SrHfP2O8 [P-3m1] was studied in r2SCAN, where its formation enthalpy equals -3.14 eV/atom.

Within optB88-vdW, Sr2MgSn3 [Cm] (remark: doubtful: it includes the strain energy of another functional's geometry) is found to have a formation enthalpy of -0.56 eV/atom.

Rb4AuI2Cl [P-1] was studied in r2SCAN, where its average volume per atom equals 45.2 Å^3/atom.

Within r2SCAN, double perovskite Ba2CdWO6 [Fm-3m] is found to have a G_Hill of 61.12 GPa, a Young's modulus (Voigt–Reuss–Hill average) of 159.3 GPa, a C11 of 223.6 GPa, a C12 of 90.23 GPa and a C44 of 57.68 GPa.

LiNi2Ga3O8 [Cm] was studied in PBE+U, where its unit-cell parameter a equals 10.14 angstrom, its length of lattice vector b equals 5.888 angstrom, its unit-cell edge length c equals 5.875 angstrom and its lattice parameter β (conventional cell) equals 124.2 deg.

Within PET-OMAD-S (machine-learned potential), HfWAg [P4/nmm] is found to have a G_Hill of 65.63 GPa, a Young's modulus (Voigt–Reuss–Hill average) of 173.6 GPa, a C11 of 244.6 GPa, a C12 of 137.4 GPa, a C13 of 136.1 GPa and a C33 of 180.5 GPa.

Within PET-OMat-S (machine-learned potential), Sr2PI [R-3m] is found to have a G_Hill of 16.97 GPa, a Young's modulus (Voigt–Reuss–Hill average) of 42.12 GPa, a C11 of 56.41 GPa, a C12 of 14.61 GPa, a C13 of 15.69 GPa and a C33 of 41.44 GPa.

Within HISS, Fe3Se [Cmcm] is found to have a DOS near EF (about ±0.2 eV) of 0.138 states/eV per atom, a spin polarization near the Fermi level of 0.72 % and a max. atomic spin moment ms of 3.502 μB.

InGaZnO4 (IGZO) [R3m] (biaxially strained by +1% in the (10-10) plane) was studied in r2SCAN, where its average volume per atom equals 11.8 Å^3/atom.

Within SevenNet-0 (machine-learned potential), Cs2SrSnGeS4 [Cm] is found to have a formation enthalpy of -1.09 eV/atom.

Within rev-vdW-DF2, VSe5 [Cmcm] (treated as non-magnetic) is found to have an energy relative to the ferromagnetically initialized configuration of 60.05 meV per V atom.

PbTaO3 [Pm-3m] was studied in SevenNet-0 (machine-learned potential), where its average volume per atom equals 13.7 Å^3/atom.

Within r2SCAN, Cr4Cd2CAs [P-3m1] (remark: not the ground state; doubtful) is found to have a lowest Γ-point phonon frequency excluding acoustic modes (imaginary reported as negative) of 57.88 cm^-1.

Within HSE06+D3(BJ), C18H10Cl2 [P-1] (P = 6 GPa) (remark: doubtful: the cell isn't fully relaxed) is found to have a lowest Γ-point phonon frequency excluding acoustic modes (imaginary reported as negative) of 34.59 cm^-1.

Within LDA, ZnMoF6 [P4/mmm] (ordered P4/mmm structure with 33% unlike-atom pairs) is found to have a magnetic moment of 0.20 μ_B/atom.

Within PET-OMat-S (machine-learned potential), Ni3Ag2Cu2 [C2/m] (using the Pd3Ag2Cu2 cell parameters) is found to have a compression modulus of 53 GPa.

Ag3Cu2NiIn2 [R3m] (P = 15 GPa) was studied in r2SCAN, where its calculated VBM–CBM gap equals 0.00 eV.

Within HSE06, Mg5Ag6Ga [Immm] is found to have an average volume per atom of 18.1 Å^3/atom.

Within WC, Ag2CuIn [P3m1] (at 4 GPa) is found to have an average volume per atom of 16.6 Å^3/atom.

SnZn2F6 [P-62m] was studied in SevenNet-0 (machine-learned potential), where its compression modulus equals 67 GPa.

Within HSE06, SnCdSeTe [P21/m] (on the lattice of SnGeSeTe) is found to have a calculated VBM–CBM gap of 0.00 eV.

Within optB86b-vdW, Pt7Co [Fm-3m] (using the Ru7Co cell parameters) is found to have a magnetic moment of 0.41 μ_B/atom.

RhAgNiAl5 [P3m1] was studied in optB88-vdW, where its DOS near EF (about ±0.2 eV) equals 0.238 states/eV per atom.

Within HSE06, Na3GaI4 [I4/mmm] (+1.5% uniaxial strain along [110]) is found to have an average volume per atom of 35.2 Å^3/atom.

Within EAM (force field), PtAuAg2 [R-3m] is found to have a lowest Γ-point phonon frequency excluding acoustic modes (imaginary reported as negative) of 38.01 cm^-1.

In2Al2P3Sb [Cm] was studied in r2SCANh, where its calculated VBM–CBM gap equals 1.26 eV.

LiCdInSe3 [Cm] (+2% biaxial strain in the (010) plane) was studied in HSEsol, where its calculated smallest direct gap equals 1.791 eV and its mh* (harmonic average over directions) equals 0.447 m_0.

Within PET-OMat-S (machine-learned potential), RuAl2 [Cmcm] is found to have an elastic-constant Debye temperature TD of 515.5 K. When RuAl2 (orthorhombic TiSi2 type, Fddd) is measured, the Debye temperature is 520 K (ceramic, from elastic constants, ultrasonic pulse echo).

Ga4NPAs2 [P-4m2] was studied in N12-SX, where its calculated smallest direct gap equals 0.903 eV and its median energy of optical transitions equals 5.271 eV.

CdSnHg4Zn2Te8 [Cm] was studied in PBEsol, where its formation enthalpy equals -0.19 eV/atom.

TaCo [Pnma] was studied in PET-OMat-S (machine-learned potential), where its compression modulus equals 223 GPa.

BeSn2ZnTe4 [C2/m] (biaxially strained by -2% in the (001) plane) was studied in PBEsol, where its DOS near EF (about ±0.2 eV) equals 0.286 states/eV per atom, its total energy per atom referenced to zero strain equals 5.132 meV atom⁻¹ and its mean biaxial stress (tension positive) equals -1.662 GPa.